Simulation summary

With DFT (PBEsol), we obtain for HfSiO4 in Fmmm (+2.4% biaxial strain in the (100) plane, other dimensions held) (remark: doubtful) a direction-averaged hole mass m_h (harmonic mean) of 1.753 m₀ and an E_strained − E_unstrained of 16.33 meV atom⁻¹.
Calculations on gallium aluminum phosphide (Ga3AlP4) in Cm, no. 8 with DFT (PBE) (remark: doubtful: it includes the strain energy of another functional's geometry) yield a ΔE_f of -0.5 eV atom⁻¹.
With DFT (PBEsol), we obtain for Ge3Si3N8 in C2 (+1% biaxial strain in the (010) plane) a lattice parameter a of 9.463 Å, a lattice parameter b of 6.568 Å, a unit-cell edge length c of 6.644 Å, a crystallographic density D_x of 4.666 g/cm³, a mean nearest-neighbour (NN) spacing of 1.769 Å and a minimum distance from N to its nearest neighbors of 1.737 Å.
As measured, GaAl3N4 (alloy, P63mc) has a band gap of 5.2 eV (film, doped, 295 K, photoluminescence). With DFT (PBE), we obtain for gallium aluminum nitride (GaAl3N4) in P-43m, no. 215 (+5.4% shear strain between [001] and [110]) a computed VBM–CBM gap of 3.1 eV.
Calculations on manganese iron arsenide (MnFeAs) in P-62m, no. 189 (-0.75% biaxial strain in the (10-10) plane) with DFT (PBE) (remark: doubtful: the result may have an error that comes from the set-up or the analysis) yield a mean nearest-neighbour (NN) spacing of 2.418 Å.
Calculations on LiFeZrO4 in Imma with PBE+U yield a ΔE_f of -2.7 eV atom⁻¹.
In the lab, GaAs (F-43m) shows a band gap of 1.4 eV (300 K). With GW (G₀W₀@PBE), we obtain for WZ gallium arsenide a computed lowest direct bandgap of 0.954 eV.
With PET-OMAD-S (machine-learned potential), we obtain for delafossite copper indium oxide in R-3m, no. 166 (+1.5% biaxial strain in the (0001) plane) an E_strained − E_unstrained of 3.601 meV atom⁻¹ and an average in-plane stress (tensile positive) of 2.749 GPa.
Calculations on Ni8CN in Fm-3m, no. 225 with r2SCAN meta-GGA yield a net magnetic moment μ of 0.4 μB per atom.
Calculations on AgInCuSn intermetallic in Pmn2_1, no. 31 with DFT (PBEsol) yield a lattice parameter a of 4.113 Å, a lattice parameter b of 5.339 Å, a unit-cell edge length c of 7.236 Å, a crystallographic density D_x of 8.464 g/cm³, a mean nearest-neighbour (NN) spacing of 2.693 Å and a minimum distance from Sn to its nearest neighbors of 2.713 Å.
With DFT (PBEsol), we obtain for Ta5Nb2Ru7 intermetallic in P4/mmm, no. 123 (+4.5% biaxial strain in the (001) plane) (remark: doubtful) an E_strained − E_unstrained of 39.52 meV atom⁻¹.
With DFT (PBEsol), we obtain for hafnium tin titanium oxide (HfSnTi2O8) in P2, no. 3 a ΔE_f of -2.9 eV atom⁻¹.